When PbCa3 [Pm-3m] (ε_biax = +2% in the (110) plane) is calculated with r2SCAN (remark: doubtful: the average over energy may be far from the value at the Fermi level itself, and can even change the other way), the density of states within about 0.2 eV of the Fermi level is 0.435 states/eV per atom and the mean Fermi velocity is 1.429 10⁵ m/s. When TaW2Nb [P2/m] (ε_biax = -1.6% in the (001) plane) is calculated with PBE, the density of states within about 0.2 eV of the Fermi level is 0.697 states/eV per atom, the mean Fermi velocity is 5.717 10⁵ m/s and the mean in-plane stress, positive in tension is -4.844 GPa. We ran revPBE on TiNbCo4 [F-43m] and found that its density of states within about 0.2 eV of the Fermi level is 1.472 states/eV per atom, its spin polarisation near the Fermi level is -16.70 % and its largest spin moment on one atom is 0.467 μB. When Mo2Fe [Fmmm] (+3% uniaxial strain along [001], other dimensions held) is calculated with PBE, the density of states within about 0.2 eV of the Fermi level is 0.705 states/eV per atom, the mean Fermi velocity is 5.171 10⁵ m/s, the spin polarisation near the Fermi level is 10.01 %, the largest spin moment on one atom is 2.322 μB, the energy relative to the unstrained cell is 11.83 meV/atom and the uniaxial stress, positive in tension is 9.025 GPa. We ran PBEsol on SnGaCuAg5 [Pmm2] (P = 7.5 GPa) and found that its density of states within about 0.2 eV of the Fermi level is 0.268 states/eV per atom. When NbRuCoAl [P4mm] (+2% uniaxial strain along [001], other dimensions held) is calculated with PBE, the density of states within about 0.2 eV of the Fermi level is 0.809 states/eV per atom, the mean Fermi velocity is 2.639 10⁵ m/s, the energy relative to the unstrained cell is 5.959 meV/atom and the uniaxial stress, positive in tension is 6.199 GPa. We ran PBE on RbB2C6 [Amm2] (constrained to the CsB2C6 lattice) and found that its density of states within about 0.2 eV of the Fermi level is 0.228 states/eV per atom. When W3Ge2Si4 [I4/mmm] (ε_biax = +0.75% in the (001) plane) is calculated with PBEsol, the density of states within about 0.2 eV of the Fermi level is 0.140 states/eV per atom, the energy relative to the unstrained cell is 2.272 meV/atom and the mean in-plane stress, positive in tension is 3.618 GPa. When cubic MoPbO3 is calculated with PBE, the density of states within about 0.2 eV of the Fermi level is 0.430 states/eV per atom. We ran WC on VW2Si3 [Cm] and found that its density of states within about 0.2 eV of the Fermi level is 0.523 states/eV per atom. When FePt3 [C2/m] is calculated with PBE (remark: not the ground state), the density of states within about 0.2 eV of the Fermi level is 1.064 states/eV per atom, the mean Fermi velocity is 3.393 10⁵ m/s, the spin polarisation near the Fermi level is -31.98 % and the largest spin moment on one atom is 3.225 μB. Experimentally, FePt3 (Pm-3m) has an ordered moment of 3.3 μB (for Fe, neutron diffraction). When BiPb [Pm-3m] is calculated with PBE, the density of states within about 0.2 eV of the Fermi level is 0.620 states/eV per atom and the mean Fermi velocity is 11.09 10⁵ m/s. When Ti2TaZrSi4 [Pmmm] (ε_biax = -2.4% in the (100) plane) is calculated with PBEsol, the density of states within about 0.2 eV of the Fermi level is 0.542 states/eV per atom, the energy relative to the unstrained cell is 12.58 meV/atom and the mean in-plane stress, positive in tension is -5.274 GPa. We ran LDA on a two-dimensional structure of TaTiS2Te2 (in-plane εxx = εyy = -1%) and found that its density of states within about 0.2 eV of the Fermi level is 0.607 states/eV per atom, its energy relative to the unstrained cell is 2.029 meV/atom and its mean in-plane stress, positive in tension is -0.887 N/m. When monoclinic BaBiO3 [C2/m] (+1.12% shear strain between [100] and [010]) is calculated with PBE, the density of states within about 0.2 eV of the Fermi level is 0.039 states/eV per atom, the energy relative to the unstrained cell is 0.250 meV/atom and the shear stress is 0.413 GPa. We ran WC on Zr2Hf3N5 [R-3m] and found that its density of states within about 0.2 eV of the Fermi level is 0.311 states/eV per atom. When Ag2PNS4 [Cm] is calculated with PBE+D3(BJ), the density of states within about 0.2 eV of the Fermi level is 0.395 states/eV per atom. We ran PBEsol on PdPt3Co2Si3 [Amm2] and found that its density of states within about 0.2 eV of the Fermi level is 0.719 states/eV per atom, its spin polarisation near the Fermi level is -69.25 % and its largest spin moment on one atom is 1.024 μB. We ran PBE on TaHfSi [Amm2] (uniaxial [010] strain of +3%, laterally clamped) and found that its density of states within about 0.2 eV of the Fermi level is 0.750 states/eV per atom, its energy relative to the unstrained cell is 9.281 meV/atom and its uniaxial stress, positive in tension is 5.576 GPa. When a two-dimensional structure of CdCuAsBr (constrained to the CuZnAsBr lattice) is calculated with PBE, the density of states within about 0.2 eV of the Fermi level is 0.238 states/eV per atom. When Cu3Ni2 [R-3m] (uniaxial [0001] strain of +2%) is calculated with PBEsol, the density of states within about 0.2 eV of the Fermi level is 0.689 states/eV per atom, the spin polarisation near the Fermi level is -9.91 %, the energy relative to the unstrained cell is 3.920 meV/atom and the uniaxial stress, positive in tension is 5.519 GPa. We ran r2SCAN on ZnB2CSi [Pmn21] and found that its density of states within about 0.2 eV of the Fermi level is 0.095 states/eV per atom. We ran PBE on Al6SiGe [P-6m2] (remark: doubtful: the k-mesh, or the interpolation on it, may be too coarse) and found that its density of states within about 0.2 eV of the Fermi level is 0.459 states/eV per atom. When GeSiCSn [Pmn21] (+1.5% uniaxial strain along [100]) is calculated with LDA, the density of states within about 0.2 eV of the Fermi level is 0.278 states/eV per atom.